rev-vdW-DF2 run on NbI5 [P-1] finished: orientationally averaged effective hole mass (harmonic average) = 0.699 m_e
SCAN run on TiPdGe [F-43m] finished: orientationally averaged effective hole mass (harmonic average) = 0.773 m_e
rev-vdW-DF2 run on C4Br2F6Te [C2/c], at 4.5 GPa finished: orientationally averaged effective hole mass (harmonic average) = 1.450 m_e
r²SCAN run on wolframite NbInO₄, uniaxial ε_[010] = +1.5%, ε⊥ = 0 (remark: doubtful) finished: orientationally averaged effective hole mass (harmonic average) = 2.030 m_e
r2SCAN+rVV10 run on CO₂ [#136] (remark: doubtful) finished: orientationally averaged effective hole mass (harmonic average) = 3.044 m_e
GLLB-SC run on In₂AgLiSe₄ [#82], under biaxial strain of +2% in the (100) plane, other dimensions fixed finished: orientationally averaged effective hole mass (harmonic average) = 0.434 m_e
GGA-PBEsol run on thortveitite-type Mg₂P₂O₇ (remark: doubtful) finished: orientationally averaged effective hole mass (harmonic average) = 2.180 m_e
GGA-PBEsol run on Mg2SeS [P-4m2], -1% uniaxial strain along [100] (remark: doubtful) finished: orientationally averaged effective hole mass (harmonic average) = 0.603 m_e
r2SCAN+rVV10 run on Cd3Mg3S2Se4 [P3m1] finished: orientationally averaged effective hole mass (harmonic average) = 0.512 m_e
TASK run on PbRhHfLi [#216] finished: orientationally averaged effective hole mass (harmonic average) = 0.413 m_e
r2SCAN+D3(BJ) run on CBr₄ phase II, under 4 GPa finished: orientationally averaged effective hole mass (harmonic average) = 3.411 m_e
rVV10 run on C5FeO5 [C2/c], at 1 GPa (remark: doubtful) finished: orientationally averaged effective hole mass (harmonic average) = 5.373 m_e
TPSS run on Sn₃Mg₄GeP₈ [#1] finished: orientationally averaged effective hole mass (harmonic average) = 0.376 m_e
rev-vdW-DF2 run on GaInS₃ [#36], uniaxial ε_[001] = +1%, ε⊥ = 0 finished: orientationally averaged effective hole mass (harmonic average) = 0.775 m_e, E_strain = 0.667 meV atom⁻¹, tension-positive uniaxial stress = 1.133 GPa
r2SCAN+D3(BJ) run on NaCl-type SrO finished: orientationally averaged effective hole mass (harmonic average) = 0.879 m_e, Hill shear modulus = 61.84 GPa, VRH Young's modulus = 152.8 GPa, Poisson's ratio (Voigt–Reuss–Hill average) = 0.236, polycrystalline P-wave velocity = 5.956 km/s, transverse acoustic velocity vT in polycrystalline form = 3.502 km/s [measured: shear modulus = 59.1 GPa (rock salt, single crystal, 298 K, Hill average from single-crystal constants, ultrasonic pulse), Young's modulus = 146.9 GPa (240 K, Hill average of single-crystal elastic constants), Poisson's ratio = 0.235 (isotropic average of measured elastic constants), longitudinal speed of sound = 5.77 km/s (rock salt, polycrystal), transverse speed of sound = 3.43 km/s (rock salt, polycrystal)]
r2SCAN+D3(BJ) run on C22H24S2 [P-1] (remark: doubtful) finished: orientationally averaged effective hole mass (harmonic average) = 3.386 m_e
r²SCAN run on Pb₂ZnCdCs₄ [#12] finished: orientationally averaged effective hole mass (harmonic average) = 0.818 m_e
r²SCAN run on Ga₂Si₂O₇ [#12], uniaxial ε_[001] = -3.6%, ε⊥ = 0 finished: orientationally averaged effective hole mass (harmonic average) = 1.520 m_e, E_strain = 15.54 meV atom⁻¹, tension-positive uniaxial stress = -12.98 GPa
GGA-PBEsol run on Ga₃Ba₃Si₂SbO₁₄ [#150] (remark: doubtful: two programs disagree under PBEsol) finished: orientationally averaged effective hole mass (harmonic average) = 6.728 m_e
OFR2 run on cubic TiSrO₃, applied [001]–[110] shear of +1.5% finished: orientationally averaged effective hole mass (harmonic average) = 1.140 m_e, median optical transition energy = 5.662 eV, E_strain = 0.975 meV atom⁻¹, stress in shear = 1.746 GPa
GGA-PBEsol run on BiYO₂Se [#63] finished: orientationally averaged effective hole mass (harmonic average) = 0.574 m_e
HSE06+D3(BJ) run on C₄₀H₄₂ [#2] (remark: doubtful) finished: orientationally averaged effective hole mass (harmonic average) = 3.803 m_e
PBEsol+D3 run on C₂H₄As₄ [#9] (remark: doubtful) finished: orientationally averaged effective hole mass (harmonic average) = 1.417 m_e
optB86b-vdW run on C₂H₈ClN₅O [#2], uniaxial ε_[001] = -4.5%, ε⊥ = 0 (remark: doubtful) finished: orientationally averaged effective hole mass (harmonic average) = 3.902 m_e
r²SCAN run on GaAuSe₂ [#166] (remark: doubtful: the gap is so narrow that the bands may be inverted) finished: orientationally averaged effective hole mass (harmonic average) = 0.464 m_e
BLYP run on 4H-SiC finished: orientationally averaged effective hole mass (harmonic average) = 0.642 m_e [measured: hole mass = 1 m_e (4H, 300 K)]
r2SCAN+SOC run on Zn₃Be₂S₃Te₂ [#160], applied [0001]–[1-100] shear of +1.8% finished: orientationally averaged effective hole mass (harmonic average) = 0.288 m_e
GGA-PBEsol run on Be4Mg2SeTe5 [Cm] (remark: doubtful) finished: orientationally averaged effective hole mass (harmonic average) = 0.380 m_e
GGA-PBEsol run on HgCdAu₄Br₈ [#38] (remark: doubtful: it relaxed to a cell whose proportions differ from the given one's by over 8%) finished: orientationally averaged effective hole mass (harmonic average) = 0.854 m_e, median optical transition energy = 5.291 eV
PBEsol+D3 run on C₆H₁₀Se₆ [#5], under 6 GPa finished: orientationally averaged effective hole mass (harmonic average) = 2.127 m_e
LDA run on Mn₂SiSe₄ [#121] (remark: doubtful) finished: orientationally averaged effective hole mass (harmonic average) = 1.776 m_e
GGA-PBEsol run on KBa2BiO5 [Immm], -1% biaxial strain in the (010) plane (remark: doubtful) finished: orientationally averaged effective hole mass (harmonic average) = 1.744 m_e